{"formula": "orthorhombic CsAl2F7", "sg": "#51", "xc": "r2SCAN+rVV10", "computed band gap [eV]": 7.69}
{"formula": "Li2ZnSiS4", "sg": "Pc", "xc": "DD-r2SCANH with spin-orbit coupling", "computed band gap [eV]": 5.47, "experiment": "Li2ZnSiS4 (orthorhombic): band gap = 3.9 eV"}
{"formula": "Li7Ag5Se6", "sg": "P-4m2", "xc": "r²SCAN", "computed band gap [eV]": 1.32}
{"formula": "RbBr3", "sg": "R-3m", "xc": "HSE", "computed band gap [eV]": 3.01}
{"formula": "CrFeBe4", "sg": "P-3m1", "xc": "r²SCAN", "computed band gap [eV]": 0.00}
{"formula": "orthorhombic LaLuSe3", "sg": "#63", "xc": "r2SCANh", "computed band gap [eV]": 1.30}
{"formula": "hexagonal Ca2NiZnP2", "sg": "#187", "xc": "GGA-PBE", "computed band gap [eV]": 0.00}
{"formula": "orthorhombic KLi2NbO4", "sg": "#40", "xc": "HSE", "computed band gap [eV]": 6.05}
{"formula": "tetragonal ZnCo4O5", "sg": "#119", "xc": "HSE", "computed band gap [eV]": 2.17}
{"formula": "orthorhombic V4C2N", "sg": "#62", "xc": "r²SCAN", "computed band gap [eV]": 0.00}
{"formula": "trigonal ZnHfTeO6", "sg": "#149", "xc": "r2SCANh", "computed band gap [eV]": 4.49}
{"formula": "orthorhombic BaNb2O6", "sg": "#51", "xc": "r²SCAN", "computed band gap [eV]": 2.35, "experiment": "BaNb2O6 (C2221): band gap = 3.77 eV (powder, diffuse reflectance)"}
{"formula": "Tl4InBr5", "sg": "R-3m", "xc": "HSE", "computed band gap [eV]": 2.13}
{"formula": "tetragonal BiZnO2Cl", "sg": "#99", "xc": "HSE", "computed band gap [eV]": 3.29}
{"formula": "tetragonal CsAgCl2", "sg": "#122", "xc": "r²SCAN", "computed band gap [eV]": 2.59, "experiment": "CsAgCl2 (Cmcm): optical gap = 4.17 eV (powder, UV-vis spectrum)"}
{"formula": "orthorhombic LiCuCoF6", "sg": "#65", "xc": "r2SCAN+U", "computed band gap [eV]": 0.63}
{"formula": "cubic Li2CdSn", "sg": "#216", "xc": "HSE", "computed band gap [eV]": 0.00}
{"formula": "hexagonal RbBaBi", "sg": "#189", "xc": "HSE", "computed band gap [eV]": 0.57}
{"formula": "trigonal Ru2P2O7", "sg": "#162", "xc": "HSE", "computed band gap [eV]": 2.01}
{"formula": "tetragonal Rb3SbO2Cl4", "sg": "#127", "case": "start: HSE06", "xc": "GW (G0W0@HSE06)", "computed band gap [eV]": 3.86}
{"formula": "orthorhombic KVO3", "sg": "#63", "xc": "r2SCAN+U", "computed band gap [eV]": 3.42, "experiment": "KVO3 (Pbcm): band gap = 3.1 eV (powder, 295 K, diffuse reflectance)"}
{"formula": "orthorhombic K2NaTlBi2", "sg": "#72", "xc": "HSE", "computed band gap [eV]": 0.08}
{"formula": "MgWO4", "sg": "F-43m", "xc": "HSE", "computed band gap [eV]": 6.64, "experiment": "MgWO4 (wolframite, monoclinic, P2/c): band gap = 4.06 eV"}
{"formula": "orthorhombic WMoRe2B2", "sg": "#42", "xc": "r²SCAN", "computed band gap [eV]": 0.00}